1. Zn5HgS3Se3 in P3m1, zinc-site copper (site 1 of 5), 1 out of 15: PBEsol lattice constant a 3.928 Å, lattice constant c 19.45 Å, mean distance from the doped site to its 4 nearest neighbours 2.370 Å, change in volume per atom -0.743 %
2. zinc germanium nitride (ZnGeN2) in P21/c: PBEsol lattice constant a 5.478 Å, lattice constant b 6.374 Å, lattice constant c 5.471 Å, density 5.774 g/cm³, mean distance to the nearest neighbour 1.890 Å, β of the conventional cell 91.16 °
3. Al3As2Sb in P3m1, antimony-site selenium (site 1 of 2), dopant: Se, 25%: PBE lattice constant a 4.172 Å, lattice constant c 20.16 Å, mean distance from the doped site to its 4 nearest neighbours 2.505 Å, change in volume per atom -1.439 %
4. ordered Ta0.5Nb0.5Co2 in F-43m: PBEsol lattice constant a 6.637 Å
5. Al2GaN3 in Cm: PBE lattice constant a 11.57 Å, lattice constant b 3.158 Å, lattice constant c 7.477 Å
6. Co2MoB4 in Immm: r2SCAN lattice constant a 3.013 Å, lattice constant b 3.048 Å, lattice constant c 12.38 Å, density 7.510 g/cm³, mean distance to the nearest neighbour 1.927 Å, shortest distance between two atoms 1.785 Å; vs experiment: a = 3.013, b = 3.072, c = 12.524 Å (single crystal, 293 K, single-crystal X-ray diffraction, on the paper's own axes)
7. ordered Sc0.75Al0.25N in R-3m: PBE lattice constant a 3.129 Å, lattice constant c 30.49 Å, density 4.199 g/cm³, mean distance to the nearest neighbour 2.196 Å, mean distance from Al to its 6 nearest neighbours 2.131 Å
8. ordered Sc0.5Al0.5N in R-3m: LDA lattice constant a 3.011 Å, lattice constant c 14.59 Å, density 4.348 g/cm³, mean distance to the nearest neighbour 2.096 Å, shortest distance between two atoms 2.068 Å
9. Al4Ti8CN3 in P-3m1: r2SCAN lattice constant a 3.001 Å, lattice constant c 27.27 Å
10. selenium (Se) in P3121, substitutional iodine dopant, 1 out of 27: PBEsol lattice constant a 4.035 Å, lattice constant c 5.226 Å, mean distance from the doped site to its 2 nearest neighbours 2.821 Å, change in volume per atom 1.726 %
11. Ni5Pt2 in R-3m, nickel-site iron (site 1 of 3), dopant: Fe, 5%: PBEsol lattice constant a 2.613 Å, lattice constant c 42.93 Å, mean distance from the doped site to its 12 nearest neighbours 2.572 Å, change in volume per atom 0.228 %
12. SnZrSe4, tin-site antimony in a sheet, 1 out of 6: PBEsol lattice constant a 3.719 Å, lattice constant b 6.694 Å, height between the outermost atoms 3.340 Å, mean distance from the doped site to its 6 nearest neighbours 2.738 Å, change in area per atom 0.238 %
13. BiNa3O4 in Cmmm, -0.8% biaxial strain in the (001) plane, indexed on the ordered cell: PBEsol lattice constant a 6.659 Å, lattice constant b 9.331 Å, lattice constant c 3.320 Å
14. YBiSSe2 in R3m: PBE+D3(BJ) lattice constant a 4.063 Å, lattice constant c 28.13 Å, density 6.044 g/cm³, mean distance to the nearest neighbour 2.780 Å, mean spacing of the layers 9.376 Å
15. GeBiSbTe4 in R3m: rev-vdW-DF2 lattice constant a 4.314 Å, lattice constant c 41.56 Å, density 6.794 g/cm³, mean distance to the nearest neighbour 3.011 Å, mean spacing of the layers 13.85 Å
16. Y4As2S3 in P-6m2, Sr substituting for Y (10-fold site), 1 in 12: PBEsol lattice constant a 8.277 Å, lattice constant c 3.807 Å, mean distance from the doped site to its 2 nearest neighbours 2.800 Å, change in volume per atom 1.594 %